First-principles data

Calculations on the (10-10) surface of Rb2LiRhCl6 in P-3m1 (11.9 Å film) with PBE0@PBE yield a calculated min. direct gap of 4.178 eV. Calculations on the beta-gallium oxide(100) surface (film thickness 17.7 Å) with LDA yield a calculated min. direct gap of 2.402 eV. In the lab, bulk Ga2O3 (β, monoclinic, C2/m) shows a smallest direct gap of 4.76 eV. With HSE06, we obtain for a two-dimensional structure of epsilon-gallium telluride (3 monolayers) a calculated min. direct gap of 1.590 eV. As measured, GaTe (P63/mmc) has a smallest direct gap of 1.45 eV (film, optical transmission). Calculations on the Li2NbBiO6(11-20) surface in R-3 (film thickness 5.3 Å) with PBE yield a calculated min. direct gap of 1.114 eV. With PBEsol, we obtain for a slab model of the (110) surface of gallium phosphide (t ≈ 12 Å, outermost P atoms replaced with As) a calculated min. direct gap of 1.557 eV. With HSE06@PBE, we obtain for a sheet of MgSn5O6 in Pmm2 (1 layer) a calculated min. direct gap of 3.546 eV. With r2SCAN, we obtain for a (10-10) slab of potassium hexafluoroplatinate(IV) in P-3m1 (film thickness 20.4 Å) a calculated min. direct gap of 2.904 eV. With HSE06, we obtain for the potassium chloride(001) surface (film thickness 18.7 Å) a calculated min. direct gap of 6.258 eV. Measurements on bulk KCl (Fm-3m) find a band gap of 8.7 eV.